First-principles data

Task: estimate the GGA-PBE result for Fe$_{2}$CoNi (space group #47) (+2% biaxial strain in the (100) plane).
Answer: total magnetic moment per atom 1.82 μB/atom

Task: estimate the GGA-PBE result for HgMnTe$_{2}$ (space group #160) (remark: not the ground state; doubtful: the smearing may have much effect on the result).
Answer: total magnetic moment per atom 1.25 μB/atom

Q: What does r²SCAN give for NaMgCrF$_{6}$ (space group #150)?
A: The total magnetic moment per atom is 0.33 μB/atom.

Task: estimate the GGA-PBE result for VIr$_{5}$Ag$_{2}$B$_{2}$ (space group #127).
Answer: total magnetic moment per atom 0.00 μB/atom

Q: What does r²SCAN give for Ni$_{7}$Ru (space group #225) (remark: doubtful)?
A: The total magnetic moment per atom is 0.89 μB/atom.

Task: estimate the GGA-PBE result for Ba$_{2}$SbVO$_{6}$ (space group #123) (spins alternating (100) planes).
Answer: total magnetic moment per atom 0.00 μB/atom

Q: What does GGA-PBE give for CoAgAl$_{2}$ (space group #123) (-3% biaxial strain in the (001) plane, other dimensions held)?
A: The total magnetic moment per atom is 0.10 μB/atom.

Task: estimate the PBE+U result for Ba$_{3}$LuV$_{2}$O$_{9}$ (space group #194).
Answer: total magnetic moment per atom 0.07 μB/atom

Q: What does WC give for barium cobalt tantalate (space group #164)?
A: The total magnetic moment per atom is 0.20 μB/atom.
Measurements on it find a saturation moment per atom of 0.1033 μB (hexagonal (trigonal) triple perovskite, powder, 2.1 K, magnetisation isotherm).

Task: estimate the GGA-PBEsol result for MgCdCu$_{4}$O$_{6}$ (space group #8).
Answer: total magnetic moment per atom 0.00 μB/atom

Q: What does LDA give for TiCrN$_{2}$ (space group #123) (+2.4% biaxial strain in the (110) plane)?
A: The total magnetic moment per atom is 0.58 μB/atom.

Task: estimate the LDA result for Pb2FeTaO6 (space group P4/mmm) (+2.4% biaxial strain in the (001) plane, other dimensions held) (remark: not the ground state).
Answer: total magnetic moment per atom 0.38 μB/atom

Q: What does GGA-PBEsol give for MoCrSb$_{4}$ (space group #10)?
A: The total magnetic moment per atom is 0.00 μB/atom.

Q: What does LAK give for copper chromium disulfide (space group #160)?
A: The total magnetic moment per atom is 0.75 μB/atom.

Q: What does LAK give for H$_{12}$CrN$_{4}$Cl$_{2}$I (space group #12)?
A: The total magnetic moment per atom is 0.15 μB/atom.

Task: estimate the GGA-PBE result for GdAuIn (space group #189).
Answer: total magnetic moment per atom 2.38 μB/atom